Computed values

Calculations on tetragonal MoNbRu6 (P4/mmm) (+3% equibiaxial strain in (001)) with PW91 yield a calculated band gap of 0.00 eV. With DFT (LDA), we obtain for hexagonal ordered W0.5Mo0.5S2 (P-6m2) (under 1 GPa pressure) a calculated band gap of 0.69 eV. In the lab, W0.5Mo0.5S2 (alloy, P63/mmc) at ambient pressure shows a band gap of 1.4 eV (photoluminescence at ambient conditions).